{"compound": "2H-BaMnO3", "space_group": "P63/mmc", "method": "r²SCAN", "remark": "not the ground state", "max. atomic spin moment m_s [μ_B]": 2.800, "observed": "ordered moment 1.31 μB (for Mn, 1.7 K, neutron powder diffraction)"}